wurtzite magnesium telluride, (11-20) slab, 6.8 Å film by DFT-LDA → conduction band minimum below the vacuum level 3.51 eV
LuNaSSe [#109], (110) slab, 11.9 Å film by r²SCAN → conduction band minimum below the vacuum level 2.62 eV
Ge3Si [#160], (11-20) slab, 10.0 Å film, hydrogen-capped by GGA-PBE → conduction band minimum below the vacuum level 3.59 eV
CuZn2As2O8 [#2], (001) slab, 12.6 Å film by PBEsol0 → conduction band minimum below the vacuum level 4.75 eV
Zn4S2SeTe [Cm], (010) surface, 6.1 Å film by GGA-PBE → conduction band minimum below the vacuum level 3.65 eV
PbBrI [R3m], sheet, 2 layers by HSE06@PBE (remark: doubtful) → conduction band minimum below the vacuum level 3.59 eV
GeSiN2O [Cm], (010) surface, 9.0 Å film by PBE+D3(BJ) → conduction band minimum below the vacuum level 4.73 eV
beta-anhydrous magnesium chloride [#164], 2D form, 4 layers by rev-vdW-DF2 → conduction band minimum below the vacuum level 2.62 eV
aluminium nitride, slab cut parallel to the (110) plane, about 11 Å thick by PW91 → conduction band minimum below the vacuum level 2.95 eV
sphalerite (zinc monosulfide), (110) slab, 11.4 Å film by DFT-LDA → conduction band minimum below the vacuum level 3.80 eV [lab value: electron affinity 3.8 eV ((110) face, photoemission ionisation energy minus band gap)]
titanium orthosilicate [#65], (100) slab, 15.7 Å film by PW91 → conduction band minimum below the vacuum level 6.64 eV
Ga2TeSe [#8], 2D form, 1 layer by DFT-LDA (remark: doubtful) → conduction band minimum below the vacuum level 3.72 eV